First-principles data

formula; symmetry; case; experiment; method; remark; result
WRh3; P6_3/mmc; -; -; optB86b-vdW; -; E_form -0.29 eV atom⁻¹
Sn5PbSi4Ge2; P1; -; -; MACE-MPA-0 (machine-learned potential); -; "transverse elastic wave velocity in the polycrystal 1.943 km/s; elastic Debye temperature θD 213.4 K"
Ag2LaAs2; P-3m1; -; -; DFT (PBEsol); -; "lowest optical phonon frequency at Γ (imaginary shown as negative) 61.20 cm⁻¹; phonon-limited basal-plane resistivity at 300 K 23.55 μΩ-cm; phonon-limited resistivity along the c axis at 300 K 23.27 μΩ-cm; λe-ph 0.359; electron mean free path (EMFP) at 300 K 6.906 nm"
SnGeCO6; P312; -; -; DFT (PBEsol); -; atomic volume 9.0 A^3/atom
OsCuAl; P4/nmm; -; -; DFT (PBEsol); -; bulk modulus 202 GPa
dipotassium tetrachlorozincate; I4/mmm; -; -; r2SCAN meta-GGA; without LO-TO splitting; ω_max(Γ) 240 cm⁻¹
NbRh; P4/mmm; (100) in-plane biaxial strain of +1.6%; -; BEEF-vdW; without LO-TO splitting; ω_max(Γ) 202 cm⁻¹
In2GaBSb2P2; Pmm2; -; -; PET-OMAD-S (machine-learned potential); without LO-TO splitting; ω_max(Γ) 544 cm⁻¹
MgMn3SeTe3; C2; -; -; HISS; -; magnetic moment per atom 0.00 Bohr magnetons per atom
Li2Pd3O4; Immm; -; -; DFT (PBEsol); -; E_form -0.97 eV atom⁻¹
CaLaPdAu; Amm2; using the CaLaPdCu cell parameters; -; r2SCAN meta-GGA; -; bulk resistivity at room temperature 25.3 μΩ-cm
GaAl3N4; P-4m2; -1.2% biaxial strain in the (001) plane; Al0.75Ga0.25N (alloy, wurtzite, P63mc): band gap 5.25 eV (film, 300 K, deep-UV photoluminescence); rSCAN; -; computed band gap 3.76 eV
In2Al2PAs3; Fmm2; -; -; HSE06 hybrid DFT; -; atomic volume 24.8 A^3/atom
Zn4SnSiO8; F-43m; -; -; rigid-ion Morse (force field); -; atomic volume 10.5 A^3/atom
ZnCuP2O7; P1; -; -; HSE06 hybrid DFT; -; computed band gap 3.61 eV
CaPd2Ge2; I4/mmm; -; -; DFT-LDA; -; E_form -0.76 eV atom⁻¹
BaMnSO; P2_1/m; (010) in-plane biaxial strain of -1%; -; r2SCAN+rVV10; -; atomic volume 19.5 A^3/atom
In3PAsN; Imm2; -; -; r2SCAN50; -; computed band gap 2.06 eV
PdWP2; P6_3/mmc; using the NiWP2 cell parameters; -; HSE06 hybrid DFT; -; computed band gap 0.00 eV
RaBaSrSe3; C2/m; -; -; HSE06 hybrid DFT; -; computed band gap 2.94 eV
rock-salt gallium monotelluride; Fm-3m; -; -; WC; -; "mean density of states in a window of roughly ±0.2 eV centred on EF 0.416 states/eV per atom; mean Fermi velocity ⟨vF⟩ 11.06 10⁵ m/s"
TiS2; P42/mnm; at 2 GPa; -; r2SCAN meta-GGA; -; volume strain εV -2.096 %
W8Hg; I4/mmm; uniaxial strain ε = +2.4% along [001]; -; CHGNet 0.3.0 (machine-learned potential); -; lowest optical phonon frequency at Γ (imaginary shown as negative) 52.37 cm⁻¹
BaHgSn; P-6m2; -; -; HSE06 hybrid DFT; -; E_form -0.64 eV atom⁻¹